[GGA-PBE] monoclinic K₂CuF₄ (space group No. 12): net magnetic moment μ = 0.14 μ_B/atom
[GGA-PBE] Ag (space group Fm-3m): density ρ = 10.03 g/cc, nearest-neighbor distance averaged over all atoms = 2.934 Å, cell length a = 4.149 Å, Ag-site bond length averaged over the 12 nearest neighbours = 2.934 Å; vs experiment: density 10.5 g/cm³ (cubic close-packed), a = 4.086 Å (fcc)
[DFT-LDA] rhombohedral PbSnO₂ (space group No. 160): calculated minimum vertical band gap = 1.267 eV
[PET-OMAD-S (machine-learned potential)] trigonal Ta₂WMo₂C₅ (space group No. 156), +1% biaxial strain in the (0001) plane: ΔE vs. the undeformed cell = 3.942 meV/atom, average in-plane stress (tensile positive) = 5.859 GPa
[PBE+D3(BJ)] trigonal TiW₂NbS₈ (space group No. 156), +2% biaxial strain in the (0001) plane: density of states within about 0.4 eV of the Fermi energy = 0.314 states/eV per atom, ΔE vs. the undeformed cell = 10.79 meV/atom, average in-plane stress (tensile positive) = 4.897 GPa
[PET-OMat-S (machine-learned potential)] YNi4B (space group P6/mmm): ΔH_f = -0.48 eV/atom
[GGA-PBEsol] monoclinic Hf₃Nb₃C₂N₄ (space group No. 12), C2/m order with 50% unlike pairs: density of states within about 0.4 eV of the Fermi energy = 0.338 states/eV per atom
[DFT-LDA] monoclinic ordered ZnGa₀.₅Al₁.₅O₄ (space group No. 8): calculated minimum vertical band gap = 2.399 eV
[r2SCAN meta-GGA] RuWN2 (space group R-3m), on the lattice of TiWN2: density of states within about 0.2 eV of the Fermi energy = 0.934 states/eV per atom, mean carrier speed at the Fermi energy = 3.187 10⁵ m/s
[GGA-PBEsol] MoW₂Te₆, isolated sheet: E_vac − E_VBM = 4.81 eV
[LDA (VWN)] GeSi5 (space group P3m1), +2.25% biaxial strain in the (0001) plane, other dimensions held: calculated minimum vertical band gap = 0.928 eV
[PET-OMat-S (machine-learned potential)] Sb₃InSe₂Te₄, isolated sheet, +1.5% uniaxial strain in its plane, at right angles to a shortest lattice vector: ΔE vs. the undeformed cell = 1.181 meV/atom, in-plane uniaxial stress (+ tensile, − compressive) = 0.781 N/m